First-principles data

Formula	Space group	Method	Heat of formation [eV/atom]	experimental value
orthorhombic Sn2CuSc	Cmcm	r²SCAN	-0.16	-
BaSr2Mg2In2	R-3m	r²SCAN	-0.35	-
NbI2Br2Cl	P-1	r²SCAN+rVV10	-0.92	-
Sr2Au2Al3	C2/m	r²SCAN	-0.56	-
NiSi64	P-43m	r²SCAN	0.01	-
Mg2Pt5Si3	Cmc21	r²SCAN	-0.77	-
BaV2O6	P21/c	r²SCAN	-2.82	BaV2O6 (C222): formation enthalpy = -2280 kJ/mol (298 K, thermochemical tables)
tetragonal Al2Rh2Ca	P4/mbm	r²SCAN	-0.84	-
tetragonal NpBaCs2F8	I-4m2	r²SCAN+U	-3.72	-
tetragonal AgSrSF	P4/nmm	r²SCAN	-2.27	-
beta-Sr2CrO4	Pna21	r²SCAN+U	-2.80	-
Ca3Cu2Zn4	C2/m	r²SCAN	-0.21	-
tetragonal Ru4NbHf5	P4/mmm	r²SCAN	-0.67	-
tetragonal PdRu2Ti3	P4/mmm	r²SCAN	-0.70	-
orthorhombic Zn2Au	Cmcm	r²SCAN	-0.18	-
hexagonal In3PtRhTi3	P-6	r²SCAN	-0.60	-